{"formula": "W2CuLaO8", "sg": "P-1, no. 2", "case": "(01-1) surface plane", "xc": "DFT-r2SCAN", "surface energy [J/m²]": 0.53}
{"formula": "Nb2FeBa3O9", "sg": "P-3m1, no. 164", "case": "(11-2) surface plane", "xc": "DFT-r2SCAN", "surface energy [J/m²]": 0.94}
{"formula": "Al9Co3Nd2", "sg": "Cmcm, no. 63", "case": "(100) surface plane, without spin polarization", "xc": "DFT-r2SCAN", "surface energy [J/m²]": 1.58}
{"formula": "Mo3U3Cs4O20", "sg": "P1, no. 1", "observed": "volume = 18.76 Å³/atom (diffraction)", "xc": "DFT-HSE06", "volume [Å³ per atom]": 19.7}
{"formula": "Ni3LaB", "sg": "Imma, no. 74", "xc": "DFT-r2SCAN", "shear modulus [GPa]": 50, "Young's modulus [GPa]": 134}
{"formula": "YBaLiO3", "sg": "Cmcm, no. 63", "xc": "DFT-HSE06", "computed band gap [eV]": 4.55}
{"formula": "NiSnP", "sg": "Pbca", "case": "(001) surface, no spin", "xc": "DFT-r2SCAN", "work function [eV]": 4.04}
{"formula": "MgSb2Te4", "sg": "R-3m, no. 166", "case": "pair: Mg Sb", "xc": "a learned potential, in random cells that it relaxed and DFT didn't", "ordering energy by a learned potential, in cells that it relaxed and DFT didn't [meV per atom]": 9}
{"formula": "Y2SrO4", "sg": "Pnma, no. 62", "observed": "density = 5.28 g/cm³ (polycrystal, 298 K, 98.8% dense, geometric measurement)", "xc": "DFT-r2SCAN", "density [g/cm³]": 5.35, "energy above competing phases [meV/atom]": -11, "cohesive energy [eV/atom]": 6.68}
{"formula": "BiLaCaSrO6", "sg": "Pc, no. 7", "case": "(010) surface plane", "xc": "DFT-r2SCAN", "remark": "with the H2O split", "adsorption energy of H2O on a metal or metalloid ion [eV]": -1.97, "adsorption energy of CO on a metal or metalloid ion less that of H2O [eV]": 1.63}
{"formula": "Al2InKTe4", "sg": "I422, no. 97", "xc": "DFT-HSE06", "computed least direct gap [eV]": 2.68, "computed band gap with spin-orbit coupling [eV]": 2.42}
{"formula": "ZnCaTeS", "sg": "R3m, no. 160", "xc": "DFT-HSE06", "computed least direct gap [eV]": 2.64, "computed band gap with spin-orbit coupling [eV]": 2.34}
{"formula": "SrNi2As2O8", "sg": "R-3, no. 148", "case": "(0001) surface plane", "xc": "r2SCAN+U+rVV10", "semilocal electron affinity [eV]": 2.10, "semilocal ionisation energy [eV]": 5.79}
{"formula": "Nb5Te4", "sg": "I4/m, no. 87", "observed": "volume = 21.63 Å³/atom (diffraction)", "xc": "DFT-PBEsol", "volume [Å³ per atom]": 21.3}
{"formula": "WSn7Ag16Te8S16", "sg": "Fmm2, no. 42", "xc": "r2SCANh", "volume [Å³ per atom]": 27.1}
{"formula": "Al5Ti2Sc", "sg": "I4/mmm, no. 139", "case": "O interstitial (O_i)", "xc": "DFT-r2SCAN", "binding energy of one added O atom [eV]": 3.37, "volume that one added O atom takes up [Å³]": 5.7, "change of the cell's net moment with one O atom added [μB]": 1.45}
{"formula": "LiVO5As", "sg": "Pnma, no. 62", "xc": "r2SCAN+U", "formation energy [eV per atom]": -2.08}
{"formula": "Zn7MgO8", "sg": "Cm, no. 8", "xc": "HSEsol", "volume [Å³ per atom]": 11.6}
{"formula": "Sn3Cu8GeS12", "sg": "P1, no. 1", "case": "(010) surface plane", "xc": "DFT-r2SCAN", "surface energy [J/m²]": 0.43}
{"formula": "KRbCO3", "sg": "C2/c, no. 15", "xc": "DFT-HSE06", "formation energy [eV per atom]": -1.81}
{"formula": "CaLaNi17", "sg": "R3m", "xc": "DFT-r2SCAN", "shear modulus [GPa]": 81, "Young's modulus [GPa]": 206}
{"formula": "AlFe14Ti", "sg": "Cmmm, no. 65", "case": "(111) surface plane, slab: large", "xc": "RPBE", "adsorption energy of O by RPBE [eV]": -1.369}
{"formula": "SnIn2MgN4", "sg": "I-4, no. 82", "xc": "DFT-r2SCAN", "electronic permittivity by r2SCAN": 7.07}
{"formula": "Cu2SiTeS2", "sg": "Cmc21, no. 36", "xc": "DFT-r2SCAN", "net magnetic moment [μB per atom]": 0.00}